Crystal	Space group	System	Theory	Remark	Computed band-gap energy [eV]	experiment
scheelite-type LuVO4	I41/a	uniaxial [100] strain of +2.4%, laterally clamped	hybrid DFT (HSE06)	-	4.1	unstrained LuVO4 (I41/amd): band gap = 3.87 eV (luminescence excitation spectra)
B4 Cr1 Fe1	P6/mmm	-	hybrid DFT (HSE06)	doubtful: it relaxed to a cell whose proportions differ from the given one's by over 8%	0.0	-
Au1 Sb1	P21/m	-	DFT (LDA)	-	0.0	-
Nb1 O16 Ta3 Y4	C2	-	hybrid DFT (HSE06)	-	5.3	-
Fe12 Ni1 Pd3	Pm-3m	in the Fe12Co3Ni lattice	DFT (r2SCAN)	-	0.0	-
N12 P6 S1 Zn4	I-43m	uniaxially strained by -4.5% along [111]	DFT (r2SCAN)	-	4.8	-
Mn5Si3-type Y5Si3	-	in the Y5Ge3 lattice	DFT (r2SCAN)	-	0.0	unstrained Y5Si3 (P63/mcm): band gap = 0 eV (a metal, no gap)
La5LuAs6	C2/m	-	hybrid DFT (HSE06)	-	0.0	-
Cu2ZnSnS2Se2	P1	-	hybrid DFT (HSE06)	-	1.1	-
In1 Pt1 U1	P-62m	-	DFT-PBEsol	-	0.0	-
Pd1 Se2	C2/c	-	HSE06+D3(BJ)	-	0.6	Pd1 Se2 (layered pentagonal, Pbca): band gap = 0.49 eV (300 K, photoconductor spectral response)
Na2CdBr4	Cmmm	-2.25% uniaxial strain along [001], other dimensions held	DFT (LDA)	-	3.0	-
weberite-type La3TaO7	Cmcm	-	N12-SX	-	5.1	band gap = 4.6 eV (orthorhombic weberite)
V8Cr	I4/mmm	on the lattice of Ti8Cr	hybrid DFT (HSE06)	-	0.0	-
C6 Ge1 Si5	P-4m2	in the SnSi5C6 lattice	DFT (LDA)	-	1.3	-
Pd	-	-1.5% equibiaxial strain in (111)	DFT (r2SCAN)	-	0.0	unstrained Pd (Fm-3m): band gap = 0 eV (a metal, no gap)
Ge4 S1 Se1 Sn4 Te6	P-1	+2.4% equibiaxial strain in (001)	hybrid DFT (HSE06)	-	0.4	-
H8NC3Cl	P21/c	uniaxially strained by -1.2% along [010]	hybrid DFT (HSE06)	-	7.0	-
Mg2 S4 Sn1	Cmc21	-	DFT (LDA)	-	0.7	Mg2 S4 Sn1 (orthorhombic, Pnma): band gap = 2.05 eV (approximate)
Ta5NbC2As2	Amm2	-	r2SCAN+rVV10	-	0.0	-
TiNbMo3Al3	Pmm2	-	BLYP	-	0.0	-
S1 Zr3	P6322	-	MN12-SX	-	0.0	-
Co2 Ga2 Hf1 Mg2 Zr1	P-4m2	in the Mg2HfZrRh2Ga2 lattice	revTPSS	-	0.0	-
Pd2 Sc1	Fd-3m	-	hybrid DFT (HSE06)	-	0.0	-
Pb1 Sn1 Te2	P4/mmm	-	DFT (LDA)	doubtful: the gap is so narrow that the bands may be crossed or inverted	0.1	-
Al2Ti2O7	C2/c	-	hybrid DFT (HSE06)	-	5.3	-
Ir2 Ti1	I41/amd	in the TiCo2 lattice	DFT (r2SCAN)	-	0.0	-
Pb5 S1 Te5 Zn1	P3m1	-	PBE0	-	1.7	-
GaPbIO6	P312	-	B3LYP	-	3.4	-
Ca4 O8 Si1 Sn1	Cmmm	-	B3LYP	-	5.7	-
Cd6 S5 Te1	R3	uniaxially strained by +1% along [1-100]	hybrid DFT (HSE06)	-	1.9	-
Au1 Li3 Zn1	C2/c	in the Pd3AuZn lattice	DFT-PBEsol	-	0.0	-